Calculated properties

B2 RuAl by PBE => mean density of states in a window of roughly ±0.2 eV centred on EF 0.813 states/eV per atom, mean magnitude of the group velocity on the Fermi surface 5.454 10⁵ m/s, modulus of rigidity (Hill average) 106.4 GPa, Young's modulus E in the Hill approximation 272.1 GPa, stiffness matrix element C11 315.6 GPa, stiffness matrix element C12 149.2 GPa; vs experiment: shear modulus 106 GPa (polycrystal, experimental column of Table 8), Young's modulus 271 GPa (polycrystal, experimental column of Table 8)
FeCo2Ni (space group P4mm, No. 99) by SevenNet-0 (machine-learned potential) => wavenumber of the lowest-lying optical phonon at the Brillouin zone centre (negative if imaginary) 120.0 1/cm
SiO2 (space group P6222, No. 180), (0001) biaxial strain, ε = -2% by non-SCC DFTB (tight binding) => atomic volume 12.8 A^3/atom; vs experiment: unstrained SiO2 (P6222): volume 13.23 Å³/atom (diffraction)
In3SbP2 (space group I-4m2, No. 119), (110) biaxial strain, ε = -1% by LDA+SOC (remark: without LO-TO splitting) => maximum zone-center phonon frequency (no LO-TO splitting) 309 1/cm; vs experiment: In3SbP2 (alloy, F-43m): highest zone-centre phonon 295 cm⁻¹ (film, room-temperature Raman scattering)